- distrontium cerium oxide(010) slab (space group Pbam), film thickness 15.4 Å: HSE06 ionization potential (IP) 5.00 eV
- Bi₂SrO₆ (space group P3̄1m): LDA calculated widest gap in the density of states around EF 1.992 eV, calculated energy of the lowest unoccupied state relative to the highest occupied state 1.206 eV; vs measured: optical gap 2.0 eV (diffuse reflectance)
- chalcopyrite cadmium tin diarsenide, Mg-on-Cd substitution, 1/8 substitution: r2SCAN a-axis lattice constant 6.143 Å, c lattice constant 11.99 Å, average distance from the dopant site to its 4 nearest neighbors 2.624 Å, change in average atomic volume -0.415 %
- AuGeAs2 (space group I-42d): PBEsol D(E) averaged from about 0.4 eV below to about 0.4 eV above EF 0.411 states/eV per atom
- La2Au4AgGa3 (space group C222), Sn substituting for Ga (4-fold site), 1 in 9: HSE06 D(E) averaged from about 0.4 eV below to about 0.4 eV above EF 0.454 states/eV per atom
- LiTl2GaF6 (space group P-3m1), (11-20) surface, 5.9 Å film: HSE06 ionization potential (IP) 7.96 eV
- Ni₆PdFe₂(001) slab (space group C2/m), film thickness 7.1 Å: MACE-MPA-0 (machine-learned potential) surface energy per unit area 2.62 J/m²
- Hg₂CdSeTe₂ (space group Imm2), neutral Te vacancy (next to 2 Cd and 2 Hg), pure-element reservoirs, 30-atom supercell: HSE06 (remark: doubtful: it includes the strain energy of another functional's geometry) ΔEf 1.99 eV
- BeZn4S5 (space group I-4m2): PET-OMAD-S (machine-learned potential) elastic stiffness c44 51.96 GPa, Voigt-Reuss-Hill Poisson ratio ν_VRH 0.291, longitudinal acoustic velocity (polycrystalline average) 5.745 km s⁻¹, polycrystalline transverse sound velocity 3.118 km s⁻¹, Debye temperature from elastic wave velocities 394.1 K
- GeHfO₃ (space group R3m), vanadium-on-Hf substitution, 1/9 substitution: HSE06 (remark: doubtful) calculated widest gap in the density of states around EF 2.758 eV
- Ba6NO3F2 (space group C2/m), neutral O vacancy (site 1 of 2), 36-atom cell, from the pure elements: r2SCAN+D4 ΔEf 6.49 eV
- kagome-staircase nickel orthovanadate, Bi-on-Ni substitution (site 1 of 2), 1/6 substitution: HSE06 (remark: doubtful: it includes the strain energy of another functional's geometry) ΔE_sub 3.30 eV
- Zr₂O(001) slab (space group P4₂/mnm), film thickness 8.1 Å: LDA D(E) averaged from about 0.2 eV below to about 0.2 eV above EF 0.888 states/eV per atom
- NbTaTi₃(110) slab (space group C2/m), film thickness 12.8 Å: HSE06 (remark: doubtful: it includes the strain energy of another functional's geometry) surface energy per unit area 2.27 J/m²
- Cd₂SSe (space group Cm), neutral S vacancy (site 2 of 2), 32 atoms per supercell: GAM calculated widest gap in the density of states around EF 1.373 eV, calculated energy of the lowest unoccupied state relative to the highest occupied state 1.373 eV
- cubic gallium(III) antimonide, As-on-Ga substitution, 1/16 substitution: TASK calculated widest gap in the density of states around EF 0.301 eV, calculated energy of the lowest unoccupied state relative to the highest occupied state 0.301 eV; vs measured: undoped GaSb (F-43m): band gap 0.67 eV